Compound	Symmetry	Case	Method	Remark	Result	experiment
Ir3ZnGa2	P4/mmm, No. 123	(110) facet, 4.3 Å film	DFT-HSE06	-	computed band gap 0.00 eV	-
BaCrNiAs2	I-4m2, No. 119	neutral Cr monovacancy (V_Cr), 25-atom cell, from the pure elements	DFT-r2SCAN	doubtful	formation energy 1.33 eV	-
IrAlF6	R-3, No. 148	(10-10) facet, 4.3 Å film	DFT-HSE06	-	electron affinity 5.57 eV	-
ordered Ga0.625Al0.375Sb	Amm2, No. 38	substitutional Si impurity at the Al site (Si_Al) (site 2 of 2), 1 in 6	DFT-r2SCAN	-	computed widest gap near the Fermi level 0.467 eV; computed gap between filled and empty levels 0.000 eV	-
CdIn2O4	I4_1/amd, No. 141	-	DFT-PBEsol	-	computed widest gap near the Fermi level 0.973 eV; computed gap between filled and empty levels 0.973 eV	-
chalcopyrite AgGaS2	-	substitutional Pt impurity at the Ag site (Pt_Ag), 1 in 8	DFT-HSE06	-	computed widest gap near the Fermi level 1.344 eV; computed gap between filled and empty levels 1.344 eV; net spin moment of the cell 1 μB; largest spin moment on one atom 0.590 μB	undoped AgGaS2 (I-42d): band gap = 2.73 eV
FePd2Ni6	C2/m, No. 12	(010) facet, 5.3 Å film	HSE03	-	computed band gap 0.00 eV	-
BaAg2SnS3Se	P1, No. 1	-	DFT-PBEsol	-	lattice constant a 6.363 Å; lattice constant b 6.403 Å; lattice constant c 6.440 Å; density 5.378 g/cm³; mean distance to the nearest neighbour 2.538 Å; mean distance from S to its 2 nearest neighbours 2.425 Å	-
MoRuAl	I4mm, No. 107	(110) facet, 6.2 Å film	HSE12s	-	computed band gap 0.00 eV	-
Nb6Mn7	R-3m	(10-11) surface, 8.2 Å film	BEEF-vdW	doubtful: it includes the strain energy of another functional's geometry	surface energy 2.81 J/m2	-
GeI2	P6_3mc, No. 186	nanosheet, 4 layers	rev-vdW-DF2	-	cleavage energy 0.21 J/m2	-
Zr4V8W4C5N3	Fmm2, No. 42	-	DFT-HSE06	doubtful: it includes the strain energy of another functional's geometry	formation energy -0.54 eV/atom	-
Pt5Ni3	P4/mmm, No. 123	substitutional Zn impurity at the Ni site (Zn_Ni) (site 1 of 2), 8.33% Zn	DFT-r2SCAN	-	density of states within about 0.4 eV of the Fermi level 0.876 states/eV per atom; spin polarisation near the Fermi level -42.25 %; net spin moment of the cell 15.49 μB; largest spin moment on one atom 0.969 μB	-
ordered HfS1.5Te0.5	-	nanosheet	r2SCAN+SOC	doubtful	electron affinity 4.95 eV	-
Sc2Ru3Al	Cmmm, No. 65	(010) facet, 19.7 Å film	DFT-PBEsol	-	surface energy 2.08 J/m2	-
BaNbRhAs2	I-4m2, No. 119	(100) facet, 12.2 Å film	DFT-HSE06	doubtful: it includes the strain energy of another functional's geometry	surface energy 1.19 J/m2	-